DFT results

r2SCAN+rVV10 predicts that AsNS<sub>2</sub>F<sub>6</sub> (C2/m) (P = 0.5 GPa) has a V/N of 14.8 Å³/atom.

PET-MAD-S 1.6 (machine-learned potential) gives niobium aluminum carbide (Nb<sub>2</sub>AlC) (R-3m) (ε<sub>biax</sub> = +3% in the (0001) plane) a V/N of 15.1 Å³/atom.

LDA gives Na<sub>4</sub>H<sub>2</sub>O<sub>2</sub>BrCl (Pm) a V/N of 14.6 Å³/atom.

PET-OMAD-S+D3(BJ) (machine-learned potential) gives copper(I) dicyanamide (Cmcm) a V/N of 12.4 Å³/atom.

Experimentally, unstrained Ni2CuSn (Fm-3m) has a volume of 13.05 Å³/atom (diffraction). PET-MAD-S 1.6 (machine-learned potential) gives the Ni-Cu-Sn compound Ni<sub>2</sub>CuSn (I4/mmm) (ε<sub>biax</sub> = +2% in the (001) plane) a V/N of 13.0 Å³/atom.

r2SCAN-L predicts that the Ta-W-Al compound Ta<sub>2</sub>WAl (Fm-3m) has a V/N of 16.9 Å³/atom.

r2SCAN predicts that CaGaAlSe<sub>2</sub>S<sub>2</sub> (P2<sub>1</sub>) (ε<sub>biax</sub> = +0.8% in the (010) plane) has a V/N of 24.8 Å³/atom.

r2SCAN gives Mg<sub>3</sub>Zn<sub>3</sub>S<sub>2</sub>Se<sub>2</sub>Te<sub>2</sub> (C2) a V/N of 25.3 Å³/atom.

LDA gives barium zirconium trisulfide (Pm-3m) a V/N of 24.1 Å³/atom.

r2SCAN+D3(BJ)-ATM gives Ag<sub>2</sub>GaBSSe<sub>3</sub> (P1) (ε<sub>biax</sub> = +2% in the (001) plane) a V/N of 20.9 Å³/atom.

PBEsol gives Au<sub>2</sub>AsPO<sub>8</sub> (C2) (uniaxially strained by +2.4% along [010]) a V/N of 15.2 Å³/atom.

HSE06 predicts that the Mg-Ti-Ir-Ga compound MgTiIrGa (F-43m) (uniaxially strained by -1% along [111]) has a V/N of 14.7 Å³/atom.

r2SCAN-L gives the Ti-Mn-Co-Sn compound TiMnCoSn (F-43m) (ε<sub>biax</sub> = +1.5% in the (001) plane) a V/N of 14.1 Å³/atom.

r2SCAN predicts that ordered Ba<sub>2.5</sub>Sr<sub>0.5</sub>BPO<sub>3</sub> (P-6m2) has a V/N of 21.7 Å³/atom.

MS-PBEl predicts that zirconium niobium tungsten nitride (ZrNbWN<sub>3</sub>) (P-3m1) has a V/N of 10.9 Å³/atom.

vdW-DF3-opt2 predicts that CH4 (I-43m) (remark: doubtful: the pseudopotential, basis or grid may have caused an error) has a V/N of 9.1 Å³/atom.